First-principles data

AM05 run on W2InCuO8 in C2/c, (001) biaxial strain, ε = +1% finished: volume = 11.8 Å³ per atom [experimental value: unstrained W2InCuO8 (C2/c): volume 11.68 Å³/atom (diffraction)]
PBE+D3(BJ) run on MoSSe in P63mc, +0.8% uniaxial strain along [1-100] finished: volume = 18.5 Å³ per atom
LDA run on LaNi2Ge2 in I4/mmm finished: volume = 16.6 Å³ per atom
PBE run on ZrWMo2N4 in P-3m1, -0.5% biaxial strain in the (11-20) plane finished: volume = 10.5 Å³ per atom
r2SCAN+D3(BJ) run on AlB5N3P3 in Amm2 finished: volume = 13.0 Å³ per atom
LDA run on PbSi7C8 in P3m1, at 4 GPa finished: volume = 10.8 Å³ per atom
MACE-MPA-0 (machine-learned potential) run on ordered Ba0.5Sr0.5RuO3 in Imm2 finished: volume = 13.0 Å³ per atom
PET-OMAD-S (machine-learned potential) run on ordered Ga0.25Sc0.75N in P-43m finished: volume = 13.5 Å³ per atom
AM05 run on Ru2Sc in P6_3/mmc finished: volume = 15.9 Å³ per atom
r2SCAN run on Sr2AlNbO6 in P4/mmm, -2% biaxial strain in the (100) plane finished: volume = 11.7 Å³ per atom
PBEsol run on ordered Mg0.5Zn0.5O in Cm, Cm atomic arrangement with 44% mixed pairs finished: volume = 11.9 Å³ per atom
MACE-MPA-0 (machine-learned potential) run on PbSnBa2O6 in P4/mmm finished: volume = 15.6 Å³ per atom
LDA run on gallium monophosphide (GaP) finished: volume = 19.5 Å³ per atom [experimental value: volume 20.24 Å³/atom (diffraction)]
LDA run on 2H-Si0.5Ge0.5 finished: volume = 20.9 Å³ per atom
r2SCAN+rVV10 run on InSc6N7 in C2/m finished: volume = 11.5 Å³ per atom
rev-vdW-DF2 run on In2SbF in P-6m2 finished: volume = 24.8 Å³ per atom